Crystal; Space group; Case; Method; Remark; Result; expt.
ZrW₃O₈; P6₃mc, No. 186; -; r2SCAN; -; magnetization M 0.00 μB per atom; -
KY₂AuO₅; P4/mbm, No. 127; -; r2SCAN; -; formation energy from the elements -2.50 eV per atom; -
BaSc3Ru2Ge; I4/mmm; -; r2SCAN; -; mean atomic volume 21.6 Å^3/atom; -
Nd₄O₅Se; P3̄m1, No. 164; (011̄3) slab; r2SCAN; -; E_surf 0.97 J/m^2; -
Pb₂Gd₂O₇; Fd3̄m, No. 227; (211) slab; r2SCAN; -; E_surf 1.30 J/m^2; -
MgSc₅N₆; C2/m, No. 12; -; r2SCAN; -; magnetization M 0.00 μB per atom; -
Co₂₄Al₅; I4̄3m, No. 217; (100) slab; r2SCAN; -; work function φ 4.58 eV; -
In2WN4; R-3; -; HSE06; -; mean atomic volume 16.6 Å^3/atom; -
Ti24Ta2O53; C2; -; r²SCAN+U; -; formation energy from the elements -3.26 eV per atom; -
La₇Mg; Fm3̄m, No. 225; -; r2SCAN; -; magnetization M 0.00 μB per atom; -
Ca₃Sn₂GeTe₆; P3̄m1, No. 164; (011̄1) slab; r²SCAN+rVV10; perhaps lowered by a distortion; E_surf 0.46 J/m^2; -
ScRhZrRuTe2; R3m; (11-20) surface; r2SCAN; -; molecular CH₄ adsorption energy (DFT, r2SCAN) -0.25 eV; -
Rb2SrO2; Pbcn; -; HSE06; -; "calculated lowest direct bandgap 2.95 eV; calculated band gap including spin-orbit coupling 2.94 eV; ρ 3.97 g cm⁻³"; -
Na₆WO₄(O₂)₂; P2₁/m, No. 11; -; r2SCAN; -; B0 35 GPa; -
RbTaNb₂O₈; P1, No. 1; -; r²SCAN+rVV10; -; mean atomic volume 12.5 Å^3/atom; -
KTlAl₂As₄S₁₀; P1, No. 1; -; HSE06; -; calculated Eg 2.64 eV; -
CsRh₄GeSiAs; P4/mmm, No. 123; -; r2SCAN; -; "ρ 7.26 g cm⁻³; formation energy with respect to competing phases 32 meV per atom; cohesive energy (E_coh) 4.87 eV per atom; density of states at the Fermi level 0.35 per eV per atom"; -
Sc₅Ge₂S₃; I4/mmm, No. 139; -; r2SCAN; -; "modulus of rigidity (G) 58 GPa; modulus of elasticity 143 GPa"; -
stannite Ag₂CdGeSe₄; -; -; HSE06; -; "calculated lowest direct bandgap 0.88 eV; calculated band gap including spin-orbit coupling 0.78 eV"; -
Mg4NiRh6As6; Im-3m; (111) surface; RPBE; -; "RPBE adsorption energy of H -0.34 eV; ΔE_CH₃* (RPBE) 1.12 eV; RPBE adsorption energy of H relative to that of CH₃ -1.46 eV"; -
CaTaSbO6; Pna21; (010) surface; r2SCAN; -; E_surf 1.16 J/m^2; -
Na₃YI₂Br₄; P2₁/c, No. 14; -; an estimate of Ce³⁺'s light (r²SCAN+U ΔSCF and a learned potential's force constants, scaled to measurement); -; estimated Eem (Ce³⁺, 5d→4f) 3.25 eV; -
Pb₁₅NiS₃₂; I4, No. 79; -; r²SCAN, harmonic; -; "frequency of the lowest-lying optic mode at the Brillouin-zone centre (r²SCAN, imaginary taken as negative) 19 cm^-1; r2SCAN maximum zone-center phonon frequency without the nonanalytic correction 495 cm^-1; lowest r2SCAN phonon frequency at zone-boundary points q = G/2 (negative if imaginary) 21 cm^-1; softest unstable phonon frequency calculated with the r2SCAN functional (negative, or 0 if there is none) 0 cm^-1; upper limit of the r2SCAN phonon spectrum 495 cm^-1; mean phonon wavenumber at the r²SCAN level 162 cm^-1"; -
CsHf₄O₇N; C2/c, No. 15; -; PBEsol; -; magnetization M 0.00 μB per atom; -
YCu3Ga2Rh2O12; Pn-3; -; HSE06; -; "calculated lowest direct bandgap 1.23 eV; calculated band gap including spin-orbit coupling 1.12 eV"; -
CsIr₃O₆; P6₃/m, No. 176; -; r2SCAN; -; "ρ 7.48 g cm⁻³; formation energy with respect to competing phases 82 meV per atom; cohesive energy (E_coh) 4.86 eV per atom; density of states at the Fermi level 0.70 per eV per atom"; -
ScFeOs₂Al₂; P3̄m1, No. 164; -; r2SCAN; -; mean atomic volume 14.4 Å^3/atom; -
BiInHf₂O₈; P2, No. 3; -; r2SCAN; -; "ρ 8.88 g cm⁻³; formation energy with respect to competing phases 41 meV per atom; cohesive energy (E_coh) 5.87 eV per atom"; -
PrCuAl₃; I4mm, No. 107; -; r2SCAN; -; "ρ 4.96 g cm⁻³; formation energy with respect to competing phases -28 meV per atom; density of states at the Fermi level 0.25 per eV per atom"; -
silicon carbide; Pa3̄, No. 205; -; mBJ; -; calculated Eg (mBJ) 2.15 eV; SiC (hexagonal, P63mc): band gap 3.26 eV
LiTiW₃Si₈N₁₆; P6₃/mmc, No. 194; -; r2SCAN; -; "elongation of the equilibrium morphology 1; flatness of the Wulff polyhedron 9.59; area fraction of the dominant facet family in the Wulff shape 83 %; mean specific surface energy of the Wulff polyhedron 0.67 J/m^2; sphericity of the Wulff shape 0.45"; -
Mg3Rh2Cu2CdSb4; Pm; (100) surface; the study of adsorption in HSE06+D4 (starting from r²SCAN+rVV10's structures); -; HSE06+D4 adsorption energy of hydrogen -0.33 eV; -